Computed values

trigonal YLaO<sub>3</sub> (#164) by rVV10 → computed minimum direct band gap 3.861 eV
trigonal ordered Cd<sub>0.5</sub>Zn<sub>0.5</sub>Te (#156) by PBE → directional harmonic mean hole mass ⟨1/m<sub>h</sub>*⟩⁻¹ 0.182 m_e
hexagonal AlN (#187) by PBEsol → V/N 9 A^3/atom [measured: AlN (P63mc): volume = 10.43 Å³/atom (diffraction)]
TaNb3S7Te (Cm) by vdW-DF-cx → V/N 20 A^3/atom
monoclinic ordered Zr<sub>0.5</sub>Ti<sub>0.5</sub>O<sub>2</sub> (#12), (001) in-plane biaxial strain of -1.5%, no out-of-plane cell relaxation by PBEsol (remark: doubtful) → directional harmonic mean hole mass ⟨1/m<sub>h</sub>*⟩⁻¹ 1.980 m_e
tetragonal Mo<sub>2</sub>WReO<sub>12</sub> (#107), ε = +2.4% along [001], all other strain components zero by MACE-MPA-0 (machine-learned potential) → strain energy per atom 3.092 meV per atom, stress along the uniaxial loading direction (positive for tension) 2.615 GPa
BaSrHf2O6 (P4/mmm), +2% uniaxial strain along [110] by r2SCAN (remark: doubtful) → directional harmonic mean hole mass ⟨1/m<sub>h</sub>*⟩⁻¹ 1.278 m_e
Pt4SeS7, sheet, +1% biaxial strain in its plane by PBE (remark: doubtful) → ionization potential 6.3 eV
cubic LaSrCuTeO<sub>6</sub> (#216) by PBE → lowest zone-center optical phonon frequency (negative if imaginary) -211.7 1/cm
MnFeCoNi (Pmm2), +1.6% biaxial strain in the (001) plane by PBEsol → V/N 11 A^3/atom
cubic perovskite TaLiO<sub>3</sub> by GW (G₀W₀@LDA) → computed band gap 3.8 eV [measured: TaLiO3 (R3c): band gap = 4.7 eV]
rhombohedral BiNaSeTe (#160) by PBEsol → V/N 29 A^3/atom
PdFe5 (P-6m2) by r2SCAN → total magnetic moment per atom 2.3 μB/atom
CsCl-type AlSc, +2.4% isotropic strain within the (001) plane by LDA → computed band gap 0.0 eV
orthorhombic Ni<sub>4</sub>Pt<sub>2</sub>FeCo (#47) by SevenNet-l3i5 (machine-learned potential) → heat of formation -0.1 eV/atom
cubic GaCd<sub>3</sub>C (#221) by r2SCAN → electronic density of states near the Fermi level (within about 0.2 eV) 0.351 states/eV per atom, VRH shear modulus G 13.43 GPa, Young's modulus (Voigt–Reuss–Hill average) 37.77 GPa, elastic stiffness constant C<sub>11</sub> 84.49 GPa, elastic stiffness constant C<sub>12</sub> 58.22 GPa, elastic stiffness constant C<sub>44</sub> 13.63 GPa
tetragonal ordered Hf<sub>0.75</sub>Ti<sub>0.25</sub>O<sub>2</sub> (#121), under uniaxial strain of +2.4% in the [110] direction by r2SCAN → directional harmonic mean hole mass ⟨1/m<sub>h</sub>*⟩⁻¹ 1.715 m_e, strain energy per atom -0.427 meV per atom, stress along the uniaxial loading direction (positive for tension) 0.394 GPa
hexagonal ScTaS<sub>2</sub> (#187) by PBEsol → computed band gap 0.0 eV
rhombohedral ordered Sc<sub>0.5</sub>Ga<sub>0.5</sub>N (#166), under uniaxial strain of -3% in the [11-20] direction by PBEsol → c-axis length 14.86 angstrom, ρ 5.818 g/cm³, average nearest-neighbor distance 2.118 angstrom, minimum distance from Ga to its nearest neighbors 2.098 angstrom, first-shell Ga bond distance (max.) 2.230 angstrom, mean strain normal to the load axis 0.947 %
CuPt-ordered GaAs<sub>0.5</sub>Sb<sub>0.5</sub>, (0001) in-plane biaxial strain of -2.25%, no out-of-plane cell relaxation by PET-OMat-S (machine-learned potential) → strain energy per atom 11.40 meV per atom, average of the two in-plane principal stresses (tension taken as positive) -3.137 GPa
face-centered cubic Pd by LAK → V/N 16 A^3/atom [measured: volume = 14.71 Å³/atom (diffraction)]
orthorhombic Nb<sub>4</sub>CN<sub>3</sub> (#31) by PBE → V/N 11 A^3/atom
Al4Ga3As7 (R3m), R3m order with 43% unlike pairs by PBE → energy difference ΔE with respect to the R3m arrangement having 14% dissimilar-atom pairs 1.421 meV per atom
hexagonal PbLiSi (#194) by AM05 → heat of formation 0.1 eV/atom
tetragonal CuZrSiAs (#129), -1% isotropic strain within the (001) plane by PBEsol → electronic density of states near the Fermi level (within about 0.2 eV) 0.183 states/eV per atom, strain energy per atom 2.790 meV per atom, average of the two in-plane principal stresses (tension taken as positive) -2.720 GPa
cubic BiTlRb<sub>2</sub>Cl<sub>6</sub> (#225) by SCAN (remark: doubtful: it includes the strain energy of another functional's geometry) → heat of formation -1.5 eV/atom
trigonal RuCr<sub>2</sub>PdP<sub>4</sub> (#164), +2.4% isotropic strain within the (0001) plane by PBEsol → electronic density of states near the Fermi level (within about 0.2 eV) 0.565 states/eV per atom
calcite-type InBO<sub>3</sub> (#167) by AM05 → electron band mass 0.44 m_e
SnMoS4 (P-6m2), +1.2% biaxial strain in the (0001) plane by rev-vdW-DF2 → cell parameter a 3.427 angstrom, c-axis length 12.01 angstrom, ρ 4.663 g/cm³, average nearest-neighbor distance 2.525 angstrom, minimum distance from Sn to its nearest neighbors 2.571 angstrom, first-shell Sn bond distance (max.) 2.571 angstrom
BiSbSeTe2, sheet, +1% biaxial strain in its plane by PET-MAD-S 1.6 (machine-learned potential) (remark: without LO-TO splitting) → ω<sub>max</sub>(Γ) 187 1/cm
hexagonal Nb1 Te4 W1 (P6̄m2) by rVV10 → electronic density of states near the Fermi level (within about 0.2 eV) 0.581 states/eV per atom, VRH shear modulus G 23.39 GPa, Young's modulus (Voigt–Reuss–Hill average) 58.54 GPa, elastic stiffness constant C<sub>11</sub> 102.9 GPa, elastic stiffness constant C<sub>12</sub> 31.35 GPa, elastic stiffness constant C<sub>13</sub> 16.69 GPa
rocksalt MgO by PBE → mean clamped-ion dielectric constant 3.200 [measured: electronic permittivity = 3.01]